Calculated properties

GGA-PBEsol gives InGaPSb (11-20) (P3m1, trigonal) (8.4 Å slab) a calculated Eg (direct) of 1.021 eV.
r²SCAN predicts that substitutional selenium on the arsenic site (SeAs) in chalcopyrite BeSiAs2 (substituted fraction x = 1/16) has a unit-cell parameter a of 5.355 angstrom, a c-axis length of 10.59 angstrom, an average of the 4 shortest interatomic distances from the doping site of 2.385 angstrom and a ΔV/V (per-atom volumes) of -0.011 %.
GGA-PBEsol gives substitutional germanium on the indium site (GeIn) in a sheet of BiInS3 (substituted fraction x = 1/7) a net spin magnetic moment per cell of 1 μB and a largest local spin magnetic moment μ_spin of 0.171 μB.
MACE-MPA-0 (machine-learned potential) predicts that a neutral oxygen vacancy defect (VO) (next to 1 Al and 3 Ga) in GaAlO3 (Cm, monoclinic) (30-atom supercell, elemental reference states) has an E_f of 5.48 eV.
r²SCAN gives a neutral nitrogen vacancy defect (VN) (site 2 of 3) in HfTi4N5 (R-3m, rhombohedral) (supercell of 40 atoms) a mean outward relaxation of the nearest neighbours around the defect of 0.033 angstrom and a greatest distance moved by any host atom of 0.062 angstrom.
GGA-PBE predicts that InGa3Al2As2N4 (Cm, monoclinic) has an average DOS within approximately ±0.4 eV of the Fermi level of 0.125 states/eV per atom and a mixing energy relative to InGa3Al2N6 and InGa3Al2As6 in the Cm structure of 238.1 meV atom⁻¹.
GGA-PBE gives Ag2CS3 (Cmc21, orthorhombic) a bulk modulus of 26 GPa.
GGA-PBE predicts that a thin film exposing the (010) face of TiAl2 (approx. thickness 12 Å, Si instead of the outermost Al) has a mean nearest-neighbor separation of 2.734 angstrom, an out-of-plane distance between the outermost atoms of 10.10 angstrom and a nearest-neighbor distance between a substituted site and the rest of the film of 2.809 angstrom.
GGA-PBEsol gives HfOS (P213) a formation energy from the elements of -2.67 eV atom⁻¹.
r²SCAN gives a neutral O interstitial in Ti2MoSi6 (C222) (36-atom cell) an average DOS within approximately ±0.4 eV of the Fermi level of 0.294 states/eV per atom.
WC predicts that titanium monosilicide (010) (Cmmm, orthorhombic) (6.2 Å slab) has an average DOS within approximately ±0.2 eV of the Fermi level of 0.761 states/eV per atom.
LDA predicts that Ni (Fm-3m) has an average DOS within approximately ±0.4 eV of the Fermi level of 1.531 states/eV per atom, a spin polarization P close to the Fermi level of -66.28 % and a largest local spin magnetic moment μ_spin of 0.664 μB. As measured, it has an ordered moment of 0.62 μB (for Ni, neutron scattering).
LDA gives a 2D slab of Ge2Sb2S5 (P-3m1, trigonal) (1L) a formation energy from the elements of -0.34 eV atom⁻¹.
GGA-PBE predicts that a neutral cobalt antisite on the chlorine site (CoCl) in a sheet of cobalt chloride (supercell of 36 atoms) (remark: doubtful) has an electron affinity of 5.87 eV.
MACE-MPA-0 (machine-learned potential) gives a neutral Pt vacancy (next to 6 In and 3 Y) in YPtIn (P31m) (27-atom cell, from the pure elements) an E_f of 2.06 eV.
GGA-PBE predicts that 1T-palladium ditelluride (10-10) (14.2 Å slab) has a mean nearest-neighbor separation of 2.685 angstrom, a distance between the top and bottom atomic planes of the slab of 12.90 angstrom and a minimum interatomic distance of 2.677 angstrom.